DFT results

Task: estimate the DFT-PBEsol result for chalcopyrite ZnSnP2 (I-42d) (+1% biaxial strain in the (001) plane).
Answer: volume 22.5 Å³/atom

Q: What does N12 give for CuCrTe2 (Cm) (remark: not the ground state; doubtful: it includes the strain energy of another functional's geometry)?
A: The ΔEf is -0.02 eV/atom.

Q: What does HISS give for Ni5AgCu4Bi2 (Cm)?
A: The electronic density of states near the Fermi level (within about 0.4 eV) is 0.316 states/eV per atom.

Q: What does optB88-vdW give for T′-La2CuO4 (I4/mmm)?
A: The computed band gap is 0.00 eV.

Task: estimate the HSE06+D3 result for Sb2Se2Te (R3m).
Answer: volume 28.5 Å³/atom
In the lab, Sb2Se2Te (R3m) shows a volume of 28.79 Å³/atom (diffraction).

Task: estimate the DFT-r2SCAN result for Li3BiO4 (P2/c).
Answer: electron effective mass 0.55 mₑ

Task: estimate the HSE06+D3 result for C10H5Cl2NO2 (P-1) (at 3 GPa) (remark: doubtful).
Answer: electron effective mass 4.80 mₑ

Task: estimate the MACE-MPA-0 (machine-learned potential) result for SnGe8Si3 (P3m1).
Answer: ΔEf 0.04 eV/atom

Q: What does r2SCANh give for Ba2TlNbO6 (C2/m)?
A: The computed min. direct gap is 3.642 eV.

Task: estimate the rev-vdW-DF2 result for Bi2OS2 (P4/nmm) (at 4 GPa).
Answer: volume 20.8 Å³/atom

Q: What does MS0 give for CdGaAlSe3Te (P1)?
A: The electron effective mass is 0.19 mₑ.

Q: What does DFT-PBEsol give for SrHOF (P63mc) (+4.5% shear strain between [1-100] and [11-20])?
A: The electron effective mass is 0.49 mₑ.

Task: estimate the HSE06+D3 result for ZrSn3Se8 (P-3m1) (+3.38% shear strain between [11-20] and [0001]).
Answer: computed band gap 0.91 eV

Task: estimate the rev-vdW-DF2 result for HfTiVSe6 (P3m1).
Answer: ΔEf -1.04 eV/atom

Q: What does DFT-r2SCAN give for Ag2AlFeCl6I2 (P1) (spins alternating (010) planes)?
A: The maximum site-projected spin moment is 3.825 Bohr magnetons and the ΔE relative to the FM-initialized calculation is -4.40 meV per Fe atom.

Q: What does DFT-PBEsol give for Pt2Mo-type VNi2?
A: The electronic density of states near the Fermi level (within about 0.2 eV) is 0.856 states/eV per atom and the average Fermi velocity is 3.491 10⁵ m/s.

Q: What does MACE-MPA-0 (machine-learned potential) give for Zn3SeTe2 (C222) (+1.5% biaxial strain in the (001) plane)?
A: The volume is 25.2 Å³/atom.

Task: estimate the DFT-PBEsol result for Sc2AuGa3 (P3m1).
Answer: volume 17.8 Å³/atom

Task: estimate the DFT-r2SCAN result for Sr2UPbO6 (Fm-3m).
Answer: volume 17.4 Å³/atom

Q: What does WC give for HfZr2TiO8 (C222) (-1.5% biaxial strain in the (010) plane)?
A: The computed min. direct gap is 3.232 eV.

Task: estimate the HISS result for Nb3Mo13 (Amm2) (at 5 GPa).
Answer: computed band gap 0.00 eV

Task: estimate the DFT-r2SCAN result for YSi3 (Cmcm) (at 2 GPa).
Answer: electronic density of states near the Fermi level (within about 0.2 eV) 0.293 states/eV per atom, polycrystalline shear modulus in the Voigt-Reuss-Hill approximation 69.64 GPa, isotropic Young's modulus in the Voigt–Reuss–Hill (VRH) scheme 169.3 GPa, VRH Poisson's ratio 0.216, polycrystalline P-wave velocity 7.060 km s⁻¹ and vt (polycrystal) 4.250 km s⁻¹

Q: What does rMS-RPBEl give for FeNi2Te4 (C2/m)?
A: The computed band gap is 0.00 eV.

Q: What does DFT-r2SCAN give for MgCr5S8 (F-43m)?
A: The magnetic moment is 1.14 Bohr magnetons per atom.

Task: estimate the DFT-r2SCAN result for SrCdW2O8 (I-4).
Answer: volume 13.6 Å³/atom

Q: What does DFT-HSE06 give for Sc4In3N7 (I4/mmm)?
A: The computed min. direct gap is 1.672 eV and the median ħω of optical transitions is 6.340 eV.

Task: estimate the PET-OMat-S (machine-learned potential) result for TaNb5N6 (Amm2).
Answer: lowest optical phonon frequency at Γ (imaginary shown as negative) 157.5 cm-1

Q: What does PET-OMAD-S (machine-learned potential) give for BaSn2Te3 (P-3m1) (P-3m1 order with 33% unlike pairs)?
A: The volume is 34.9 Å³/atom.

Q: What does DFT-HSE06 give for AgInSn (C2/m)?
A: The electronic density of states near the Fermi level (within about 0.2 eV) is 0.417 states/eV per atom.

Q: What does rev-vdW-DF2 give for Hf6Sn2As (P-62m)?
A: The electronic density of states near the Fermi level (within about 0.2 eV) is 0.403 states/eV per atom.

Q: What does DFT-r2SCAN give for a sheet of AgSbGa2S5 (-1% biaxial strain in its plane)?
A: The ⟨dNN⟩ is 2.385 Å, the thickness d from the bottommost to the topmost atom is 12.80 Å, the shortest center-to-vertex distance in the Sb coordination polyhedron is 2.699 Å and the d_max from Sb to its first coordination shell is 2.815 Å.

Task: estimate the HLE17 result for Sn2GeSeTe2 (P3m1).
Answer: computed band gap 0.87 eV